Within PBEsol, Sc4ZrHg (P4/mmm) is found to have a volume per atom of 22.4 A^3/atom.
InBi2SbSe6 (Pm) was studied in r²SCAN+D3(BJ)-ATM, where its hole effective mass mh* harmonically averaged over directions equals 0.682 mₑ and its enthalpy of mixing ΔH_mix from the P21/m end members BiSbSe3 and BiInSe3 equals 7.366 meV per atom.
Within r2SCAN, CdSnGeZnS4 (Pm) is found to have a lowest zone-centre optic mode frequency (negative when imaginary) of 51.14 cm-1.
BaLa2Ir (R3m) was studied in PBEsol, where its electronic DOS in a window of about ±0.2 eV centered on the Fermi energy equals 0.979 states/eV per atom and its average electron speed at the Fermi level equals 2.873 10⁵ m/s.
Within PBEsol, Ga2MnBaGe (P4/mmm) (-1.2% biaxial strain in the (100) plane) is found to have a volume per atom of 19.8 A^3/atom.
As measured, unstrained BaB2HfO6 (R3c) has a volume of 13.00 Å³/atom (295 K, diffraction). Within MACE-MPA-0+D3(BJ) (machine-learned potential), BaB2HfO6 (R-3) (-1% uniaxial strain along [11-20]) is found to have a volume per atom of 13.1 A^3/atom.
Within TASK, AgLiS (F-43m) is found to have a hole effective mass mh* harmonically averaged over directions of 0.391 mₑ.
Hf3STe5 (R3) was studied in rVV10, where its electronic DOS in a window of about ±0.4 eV centered on the Fermi energy equals 0.250 states/eV per atom.
Within r2SCAN, WTaC (Cm) is found to have a mass density of 15.98 g/cm³, an average nearest-neighbor distance of 2.126 Å, an a-axis length of 5.290 Å, a length of lattice vector b of 9.163 Å, a unit cell dimension c of 4.847 Å and a β angle of the conventional unit cell of 90.03 degrees.
Experiment gives VMgO3 (Cmmm) a volume of 13.88 Å³/atom (diffraction). VMgO3 (Cmcm) was studied in HSE06, where its volume per atom equals 13.8 A^3/atom.
Within SevenNet-0 (machine-learned potential), TaTiFe4 (F-43m) is found to have a formation energy per atom of -0.32 eV atom⁻¹.
Within r²SCAN+D3(BJ)-ATM, Al2Se5 (I4/m) is found to have a volume per atom of 24.4 A^3/atom.
Ga2InN2As (Imm2) (-0.75% biaxial strain in the (001) plane) was studied in MACE-MPA-0 (machine-learned potential) (remark: doubtful: it relaxed to a cell whose proportions differ from the given one's by over 8%), where its strain energy equals 0.456 meV per atom and its direction-averaged in-plane stress σip (positive for tension) equals -0.598 GPa.
When Mg2NF (I41/amd) at ambient pressure is measured, the volume is 11.00 Å³/atom (diffraction). Within r2SCAN, L-Mg2NF (at 10 GPa) is found to have a volume per atom of 10.0 A^3/atom.
IrCsSe2 (P63/mmc) was studied in optB88-vdW, where its effective mass of electrons equals 0.34 mₑ.
Within r2SCAN, Hg3CdSe3Te (R3m) (remark: without LO-TO splitting) is found to have a maximum zone-center phonon frequency (no LO-TO splitting) of 171 cm-1.
Within PBEsol, SnNiSrGe2 (I4mm) is found to have a basal-plane ρλ of 12.70 10⁻¹⁶ Ω m², a ρλ along the c-axis of 20.11 10⁻¹⁶ Ω m², an isotropic Poisson ratio (VRH) of 0.310, a longitudinal wave speed cL in a polycrystal of 4.278 km s⁻¹, a polycrystalline shear wave velocity of 2.243 km s⁻¹ and a θD from elastic constants of 273.2 K.
Within r2SCAN, PtGeTe (P213) is found to have a formation energy per atom of -0.48 eV atom⁻¹.
Within vdW-DF3-opt2, silicon dioxide (P-3m1) is found to have a lowest zone-centre optic mode frequency (negative when imaginary) of 541.5 cm-1.
Within PBEsol, LuScAsTe (R3m) is found to have a formation energy per atom of -1.35 eV atom⁻¹.
TiTa2N (P4/nmm) was studied in LDA, where its formation energy per atom equals -1.00 eV atom⁻¹.
Within LDA, GaAl2PSb2 (P3m1) (remark: doubtful: it includes the strain energy of another functional's geometry) is found to have a formation energy per atom of -0.17 eV atom⁻¹.
Within LDA, Sc6As2PSe3 (C2/m) (+2.4% uniaxial strain along [100]) is found to have an electronic DOS in a window of about ±0.4 eV centered on the Fermi energy of 0.390 states/eV per atom, a strain energy of 5.029 meV per atom and a uniaxial tensile stress (negative in compression) of 3.616 GPa.
Within HSE06, Zn4LaBa (P6/mmm) is found to have a volume per atom of 26.3 A^3/atom.